Simulation summary

According to r²SCAN, the (010) surface of MgZnO2 [Cmmm] (7.8 Å film) has a mean distance to the nearest neighbour of 1.895 Å, a distance between the film's outermost nuclei of 6.894 Å and a shortest distance between two atoms of 1.888 Å.
According to PBE, ordered InSe$_{0.5}$S$_{0.5}$ [Pmn2$_1$, #31] has a bulk modulus of 18 GPa.
According to PBEsol, Pb$_3$S$_3$Se$_2$Sn$_2$ [Cm, #8] has a lattice constant a of 7.248 Å, a lattice constant b of 4.185 Å and a lattice constant c of 17.26 Å.
According to PET-OMAD-S (machine-learned potential), Ga$_2$S$_2$Te [P1, #1] has a transverse speed of sound in a polycrystal of 1.953 km/s and an elastic Debye temperature of 219.9 K.
At the PBEsol level, AsGaInSb (11$\bar{2}$0) [R3m, #160] (4.3 Å slab) shows a mean distance to the nearest neighbour of 2.514 Å, a distance between the film's outermost nuclei of 2.803 Å and a shortest distance between two atoms of 2.430 Å.
At the r²SCAN level, the (100) surface of Sc2Ni2Sn [P4/mbm] (10.7 Å film) shows a density of states within about 0.2 eV of the Fermi level of 0.504 states/eV per atom.
At the PBEsol level, wurtzite CdS [P63mc] shows a formation energy of -0.63 eV per atom. When it is measured, the formation enthalpy is -161.9 kJ/mol (greenockite, 298.15 K).
According to r²SCAN, a neutral vacant Cd site in Cd$_2$O$_4$Sn [Fd$\bar{3}$m, #227] (calculated in a cell of 28 atoms) has a mean outward shift of the defect site's first shell of neighbours of 0.141 Å and a largest shift of a host atom of 0.187 Å.
At the LDA level, Mo$_2$N (11$\bar{2}$0) [R$\bar{3}$m, #166] (7.3 Å slab) shows a density of states within about 0.2 eV of the Fermi level of 0.902 states/eV per atom.
At the PW91 level, delafossite PdCoO2 [R-3m] (remark: doubtful) shows a density of states within about 0.2 eV of the Fermi level of 0.234 states/eV per atom.
According to optB86b-vdW, a 2D sheet of C [R$\bar{3}$m, #166] (2-layer stack) (remark: doubtful) has a work function of 4.40 eV. As measured, C (single-layer graphene, P63/mmc) has a work function of 4.57 eV (monolayer).
At the PBE level, a S-for-F substitution in Cs$_2$F$_6$NaY [Fm$\bar{3}$m, #225] (S doping level: 16.7%) shows a net spin moment of the cell of 1 μB and a largest spin moment on one atom of 0.682 μB.
At the HSE06@PBE level, a 2D sheet of alpha-HgI$_2$ [P4$_2$/nmc, #137] (2-layer stack) shows a computed band gap of 2.43 eV. Experimentally, bulk HgI2 (P42/nmc) has a band gap of 2.13 eV (300 K).
At the PET-OMAD-S (machine-learned potential) level, cubic In$_2$S$_4$Zn [Fd$\bar{3}$m, #227] shows a volume of 21.2 Å³ per atom. Measurements on it find a volume of 21.21 Å³/atom (diffraction).
According to PBEsol, the (100) surface of ZrO2 [P42/nmc] (9.0 Å film) has a mean distance to the nearest neighbour of 2.052 Å, a distance between the film's outermost nuclei of 7.298 Å and a shortest distance between two atoms of 2.010 Å.
According to PBE+D3(BJ), Te$_2$Zr [P$\bar{3}$m1, #164] (at a (0001) biaxial strain of -0.75%) has a density of states within about 0.4 eV of the Fermi level of 0.354 states/eV per atom.
At the PET-OMAD-S (machine-learned potential) level, the (110) surface of LiIrGa2 [Fm-3m] (4.3 Å film) shows a surface energy of 1.00 J/m².
At the r²SCAN level, Co$_2$MoTa$_3$ (110) [Fmm2, #42] (8.5 Å slab) shows a density of states within about 0.2 eV of the Fermi level of 0.989 states/eV per atom.
According to PBEsol, Zn4Te3Se [P-43m] has a Poisson's ratio (Hill average) of 0.300, a longitudinal speed of sound in a polycrystal of 3.899 km/s, a transverse speed of sound in a polycrystal of 2.085 km/s and an elastic Debye temperature of 232.6 K.
According to PBE, HfO$_4$Si (100) [I$\bar{4}$m2, #119] (3.7 Å slab) has an ionization energy of 7.36 eV.
According to SevenNet-0 (machine-learned potential), Ge$_2$MgO$_6$Zn [R3, #146] has an elastic constant C44 of 43.13 GPa, a highest zone-centre vibration of the computed cell of 663.1 cm⁻¹, a Poisson's ratio (Hill average) of 0.323, a longitudinal speed of sound in a polycrystal of 6.843 km/s, a transverse speed of sound in a polycrystal of 3.501 km/s and an elastic Debye temperature of 538.0 K.
At the r2SCAN+D3(BJ) level, a Bi-for-Te substitution (site 2 of 4) in MoSTe [Pm, #6] (Bi doping level: 25%) shows a density of states within about 0.4 eV of the Fermi level of 0.436 states/eV per atom.
According to MACE-MPA-0 (machine-learned potential), B2 MgSc [Pm-3m] has a formation energy of -0.04 eV per atom.
According to PBE+D3(BJ), a neutral Ga antisite on the In site in Ga$_2$InSb$_3$ [P3m1, #156] (calculated in a cell of 24 atoms) has a computed gap between filled and empty levels of 0.000 eV.
At the PBE level, Ni$_2$O$_3$ (0001) [R$\bar{3}$c, #167] (6.6 Å slab) shows a magnetic moment of 0.40 μB per atom.
At the PBE level, ordered GeS$_{0.75}$Se$_{1.25}$ (100) [C2, #5] (15.3 Å slab) shows an electron affinity of 4.35 eV.
At the LDA level, a S-for-N substitution (site 2 of 3) in CN$_5$Zr$_6$ [P$\bar{3}$m1, #164] (S doping level: 20%) shows a density of states within about 0.4 eV of the Fermi level of 0.363 states/eV per atom.
At the r²SCAN level, a neutral Ge interstitial in hexagonal-diamond Ge [P63/mmc] (48-atom cell, from the pure elements) shows a formation energy of 3.82 eV.
According to PBE, a Sn-for-Sb substitution in ordered In$_{0.5}$Al$_{0.5}$Sb [I$\bar{4}$2d, #122] (1 out of 16) (remark: doubtful: it includes the strain energy of another functional's geometry) has a substitution energy of 0.91 eV.
At the PBE+rVV10L level, FeGeNiSi (100) [P2$_1$, #4] (4.5 Å slab) (remark: doubtful) shows an electron affinity of 4.74 eV.
According to LDA, a neutral vacant Sc site (site 1 of 2) in GaInO$_6$Sc$_2$ [R3, #146] (pure-element reservoirs, 40-atom supercell) (remark: doubtful: it includes the strain energy of another functional's geometry) has a formation energy of 14.05 eV.
At the PBEsol level, a neutral Mg-on-Al antisite in MgCdAl4O8 [F-43m] (28-atom cell, from the pure elements) shows a formation energy of 3.18 eV.